First-principles data

r2SCAN+rVV10 predicts that KRbSe3 in Cmc2_1 has an average electron effective mass of 0.52 mₑ.
r2SCAN+U+rVV10 predicts that V3OF11 in P21 has a hull distance of 5 meV per atom and a volumetric mass density of 3.43 g/cm^3.
r2SCAN meta-GGA gives Al3Ta in Pmmn a volume per atom of 15.7 Å^3/atom. In the lab, Al3Ta (I4/mmm) shows a volume of 15.75 Å³/atom (293 K, diffraction).
r2SCAN meta-GGA gives CaAgF3 in Cmmm a pressure derivative of the band gap of 28.5 meV/GPa, a computed derivative of the band gap with respect to ln V of -1.53 eV, a computed direct-gap volume deformation potential aV of -0.48 eV and a K of 53.8 GPa.
r2SCAN+rVV10 predicts that AsLa3N in C2/m has a logarithmic volume derivative of the magnetic moment of 0.43 and a K of 51.2 GPa.
r2SCAN meta-GGA predicts that Sr3Al4 in Cmcm has a L* value of 80, an a* value of 2, a color parameter b* of 4 and a chroma (C*ab) of 5.
r2SCAN meta-GGA gives Bi2Pd6Si in Immm an optical absorption per unit volume of a small spherical particle in water between 400 and 700 nm of 19 μm²/μm³ and an optical absorption per unit volume of a small spherical particle in water between 700 and 1350 nm of 4.6 μm²/μm³.
r2SCAN meta-GGA predicts that AuNRuSr2 in P4/mmm has an average Bader volume per Sr atom of 18.4 Å³, an average Bader volume per Ru atom of 25.4 Å³, an average Bader volume per Au atom of 34.6 Å³ and an average Bader volume per N atom of 13.3 Å³.
r2SCAN+rVV10 shifted to the HSE06 gap gives Cs2TlI5 in I4mm a n⊥c (λ = 589 nm) of 2.58 and a n (E ∥ c, λ = 589 nm) of 2.55.
r2SCAN meta-GGA gives As4Ca2Ni3Pt in P-4m2 a R(450 nm) of 36 %, a R(550 nm) of 47 %, a R(633 nm) of 59 % and a R(650 nm) of 61 %.
r2SCAN+U gives Am3Fe4O12Sr in Pm a ΔHf of -2.50 eV atom⁻¹.
r2SCAN meta-GGA gives Gd2IrMgO6 in P2_1/c a magnetic moment per atom of 1.30 μB/atom.
r2SCAN meta-GGA gives Bi2TeZr6 in Amm2 a L* value of 79, an a* value of -1, a color parameter b* of 10 and a chroma (C*ab) of 10.
HSE06 hybrid DFT gives LiMg2S4Y in P2/m a computed lowest direct bandgap of 2.72 eV and a computed fundamental gap including spin–orbit effects of 2.71 eV.
r2SCAN meta-GGA predicts that AuBa2LaO6 in Fm-3m has a frequency of the uppermost O NQR line of 2.55 MHz.
r2SCAN+rVV10 gives SnTe2 in P2_1/m a wavelength of the reflectance dip of 400 nm and a dip reflectivity R_dip of 53 %.
r2SCAN meta-GGA gives AlPt6Sc in P4/mmm (remark: metallic, and in good metals electrons carry most of the heat) an electronic thermal conductivity from the Wiedemann–Franz law at 300 K of 33 W/(m·K), a ratio of bulk to shear moduli (K/G) of 2.52, a speed of sound (longitudinal) of 4.58 km s⁻¹, a sound velocity vT (shear mode) of 2.33 km s⁻¹, a mean sound velocity vm of 2.61 km s⁻¹, a ΘD of 314 K and a minimal lattice thermal conductivity (k_min) of 0.84 W/(m·K).
r2SCAN meta-GGA predicts that AuMg3Pt2Y3 in P-62m has a principal EFG component Vzz at the Y site of 3.71 ×10²¹ V/m², a (Vxx − Vyy)/Vzz at the Y site of 0.41, a principal EFG component Vzz at the Mg site of -0.41 ×10²¹ V/m², a (Vxx − Vyy)/Vzz at the Mg site of 0.57, a Mg quadrupolar coupling magnitude of 1.99 MHz and a frequency of the uppermost Mg NQR line of 0.565 MHz.
r2SCAN meta-GGA gives La2MgO2Se2 in P-4m2 a per-atom electron population of the occupied La(5d) states of 1.3, an occupied La 5d band center relative to the valence band maximum of -2.81 eV, a per-atom electron population of the occupied La(4f) states of 0.2, an occupied La 4f band center relative to the valence band maximum of -1.98 eV, a per-atom electron population of the occupied O(2p) states of 4.7 and an occupied O 2p band center relative to the valence band maximum of -2.53 eV.
r2SCAN meta-GGA gives SiTi5 in Cmmm a free-carrier plasma frequency of 2.32 eV, an rms band velocity at the Fermi level of 2.19 ×10⁵ m/s, a ρλ of 21.7 ×10⁻¹⁶ Ω m², a lowest plasma frequency ωp of 1.69 eV, a maximum plasma frequency of 2.70 eV and a ρλ product along the best axis of 17.1 ×10⁻¹⁶ Ω m².
r2SCAN shifted to the HSE06 gap predicts that Dy2TiO5 in Pnma (remark: 4f levels left out) has a direct absorption onset at α = 1 μm⁻¹ of 5.32 eV, a computed absorption edge offset above Eg of 0.11 eV, a direct absorption onset at α = 10 μm⁻¹ of 5.53 eV, a linear absorption coefficient (direct transitions, 589 nm) of 0.00 per μm and a photovoltaic efficiency limit of a 0.5 μm film from direct optical transitions of 0.0 %.
r2SCAN+rVV10 predicts that Ba5GaI4 in I4/m has a computed fundamental gap including spin–orbit effects of 0.00 eV.
r2SCAN meta-GGA gives CuPd4Sc2Sn in R-3m (remark: metallic, and in good metals electrons carry most of the heat) a ratio of bulk to shear moduli (K/G) of 5.87, a speed of sound (longitudinal) of 4.39 km s⁻¹, a sound velocity vT (shear mode) of 1.64 km s⁻¹, a mean sound velocity vm of 1.86 km s⁻¹, a ΘD of 218 K and a minimal lattice thermal conductivity (k_min) of 0.66 W/(m·K).
r2SCAN meta-GGA predicts that CoCu2PdSc4 in R-3m has a principal EFG component Vzz at the Co site of 1.15 ×10²¹ V/m², a (Vxx − Vyy)/Vzz at the Co site of 0.00, a Co quadrupolar coupling magnitude of 11.6 MHz, a frequency of the uppermost Co NQR line of 2.50 MHz, a principal EFG component Vzz at the Pd site of -1.00 ×10²¹ V/m² and a (Vxx − Vyy)/Vzz at the Pd site of 0.00.